r2SCAN meta-GGA predicts that the FeIr4Ru4(110) surface [I4/mmm] (11.3 Å thick layer) has a net magnetization of 0.34 μ_B/atom.
r2SCAN meta-GGA predicts that neutral antisite Ni on the Nb sublattice in AuNb6Ni [Pm-3] (pure-element reservoirs, 32-atom supercell) has a formation energy E_f of 0.36 eV.
DFT (PBEsol) predicts that GaMo4S8 [F-43m] has a unit-cell parameter a of 9.665 Å. In experiments on it, a = 9.74 Å (diffraction).
MACE-MPA-0 (machine-learned potential) predicts that the (110) surface of YZrZn2 [P4/mmm] (7.2 Å film) has a specific surface energy of 1.13 J/m2.
optB88-vdW gives a neutral Ta vacancy defect (site 2 of 2) in C4Ta3Zr [I4/mmm] (pure-element reservoirs, 32-atom supercell) (remark: doubtful: it includes the strain energy of another functional's geometry) a formation energy E_f of 4.57 eV.
HSE06 hybrid DFT gives a neutral Zn-on-Ga antisite in Zn2Ga [I4/mmm] (27-atom cell) a density of states within about 0.4 eV of the Fermi energy of 0.195 states/eV per atom.
DFT (PBEsol) predicts that the CHfNTi(110) surface [P4/mmm] (6.6 Å thick layer) has a specific surface energy of 1.76 J/m2.
HSE06 hybrid DFT gives the Cu3Ge(100) surface [I4/mmm] (11.0 Å thick layer) a calculated E_gap of 0.00 eV.
rev-vdW-DF2 gives a free-standing 2D crystal of GeI2 [P6_3mc] (2-layer slab) an energy of cleavage of 0.21 J/m2.
PET-OMat-S (machine-learned potential) gives Cr8W [I4/mmm] a Voigt–Reuss–Hill shear modulus of 117.8 GPa, an E_VRH of 299.2 GPa, an elastic tensor component C11 of 418.0 GPa, an elastic tensor component C12 of 114.1 GPa, an elastic tensor component C13 of 116.2 GPa and an elastic tensor component C33 of 420.7 GPa.
DFT (PBEsol) predicts that the (001) surface of Y2Ta2C3 [C2/m] (10.9 Å film) has a density of states within about 0.2 eV of the Fermi energy of 0.523 states/eV per atom.
optPBE-vdW predicts that the (010) surface of ScBi3S6 [P21/m] (7.7 Å film) has an EA of 4.38 eV.